DFT results

Within DFT (LDA), the point defect Sn_Ga in GaAl2BN4 (I-4, #82) (1/5 substitution) (remark: doubtful) is found to have a total magnetization of the cell of 0.000 Bohr magnetons and a highest spin moment of any atom of 0.000 Bohr magnetons.
The point defect Br_Se (6-fold site) in Sc2Se3 (R-3m, #166) (1/21 substitution) was studied in HSE06+D3(BJ) (remark: doubtful: it includes the strain energy of another functional's geometry), where its substitution energy equals 1.3 eV.
ZnMoO4 (P2/c) was studied in DD-r2SCANH, where its calculated widest DOS gap near the Fermi level EF equals 4.274 eV and its calculated energy gap between occupied and unoccupied states equals 4.274 eV. Measurements on it find an optical gap of 3.17 eV (at an unstated temperature, by optical absorption, on a powder of microcrystals).
The point defect Br_Te (site 3 of 3) in a sheet of HfZr2Se3Te3 (1/9 substitution) was studied in optB88-vdW, where its work function Φ equals 5.0 eV.
Within DFT-PBEsol, P substituting for Te (site 1 of 2) in Sc6As2Te3Se (P-1) (1 in 9) is found to have a D(E) averaged from about 0.4 eV below to about 0.4 eV above EF of 0.469 states/eV per atom.
Within DFT-PBEsol, the point defect Pb_Si in Heusler Co2FeSi (1/8 substitution) is found to have a substitution energy of 3.6 eV.
cubic double perovskite Sr2CrNbO6 was studied in PBEsol+DMFT (remark: not the ground state), where its highest long-lived on-site d-electron moment in the paramagnetic (PM) phase equals 2.873 Bohr magnetons and its maximum instantaneous local moment of a d shell equals 3.034 Bohr magnetons.
SrPtO3(110) surface (Cmcm, #63) (slab thickness = 9.2 Å) was studied in DFT-HSE06, where its calculated direct gap Eg,dir equals 1.737 eV.
Within BEEF-vdW, Mg2YCu2Ge2 (R-3m, #166) is found to have a D(E) averaged from about 0.2 eV below to about 0.2 eV above EF of 0.231 states/eV per atom.
Sc4TiIr5(110) surface (P4/mmm, #123) (slab thickness = 6.5 Å) was studied in r2SCAN+SOC, where its D(E) averaged from about 0.2 eV below to about 0.2 eV above EF equals 0.637 states/eV per atom.
Hf3Ge (P1, #1) was studied in DFT-r2SCAN, where its lattice parameter along the a axis equals 5.431 Å, its lattice constant b equals 8.198 Å and its lattice parameter c equals 8.199 Å.
Within DFT-HSE06, the point defect Zn_Ge in cristobalite-like GeSe2 (I-42d, #122) (10% Zn doping) (remark: doubtful: the k-mesh, or the interpolation on it, may be too coarse) is found to have a total magnetization of the cell of 0.251 Bohr magnetons and a highest spin moment of any atom of 0.039 Bohr magnetons.